DFT results

crystal  space group  case  method  calculated band gap [eV]  experiment
CaAu2Al2  P4/nmm  -  DFT (r2SCAN)  0.0  -
CdF2  R-3m  -  hybrid DFT (HSE06)  5.0  CdF2 (Fm-3m): band gap 8.0 eV (approximate value)
BaMg3Se4  P-3m1  -  hybrid DFT (HSE06)  2.0  -
AuPS4  P-1  -  DD-r2SCANH with spin-orbit coupling  2.3  -
Ni6PtSb  P-6m2  -  DFT (r2SCAN)  0.0  -
Cs2SnS3  C2/m  -  hybrid DFT (HSE06)  3.5  -
Zn2TeS  P-4m2  -  r2SCAN+rVV10  1.4  ZnS0.5Te0.5 (alloy): band gap 2.36 eV
orthorhombic LaTaO4  -  -  DD-r2SCANH with spin-orbit coupling  5.6  -
TlAgZn3Te5  P1  -  hybrid DFT (HSE06)  1.1  -
MnO  P42/mnm  -  DFT (r2SCAN)  0.6  MnO (Fm-3m): band gap 3.6 eV (298 K)
Al3B2P5O20  P21  -  hybrid DFT (HSE06)  7.8  -
Al(CO3)F  P-62c  -  hybrid DFT (HSE06)  8.2  -
antiperovskite Mn3SnN  -  -  DFT (r2SCAN)  0.0  -
HSi3O5F  Ama2  -  hybrid DFT (HSE06)  8.0  -
RbNb3O6  P-62m  -  DFT-PBE  0.0  -
Y2B3C2  Cmmm  -  DFT (r2SCAN)  0.0  -
NaPd4P2  Cmmm  -  DFT-PBEsol  0.0  -
Lu2CCl2  P-3m1  -  hybrid DFT (HSE06)  1.8  -
RaZnTe2  Cmc21  -  hybrid DFT (HSE06)  1.8  -
CaBe(OH)4  Fdd2  -  r2SCAN+rVV10  4.7  -
K2ZnSiTe4  C2  -  DD-r2SCANH with spin-orbit coupling  2.6  -
stephanite (Ag5SbS4)  -  -  an optimally tuned hybrid with spin-orbit coupling  1.6  band gap 1.62 eV (stephanite, powder, diffuse reflectance spectroscopy)
Rb2NiP2  Ibam  -  DFT (r2SCAN)  0.0  -
(NO)(SO3Cl)  P21/c  -  r2SCAN+D4  2.2  -
FeRuO4  Cmmm  -  r2SCAN+U  0.0  -
BeMnSiO4  I212121  -  r2SCAN+U  3.7  -
RhPSe  Pca21  no spin  DFT (r2SCAN)  1.2  -
BrCl  Cmcm  -  hybrid DFT (HSE06)  2.9  -
KGdCuI5  C2/c  -  DFT (r2SCAN)  1.5  -
AgNbI6  C2221  -  hybrid DFT (HSE06)  1.1  -
Na2PdP2  P21/c  -  r2SCAN+rVV10  0.0  -
Cs2MgMn4Sb4  Amm2  -  DFT (r2SCAN)  0.0  -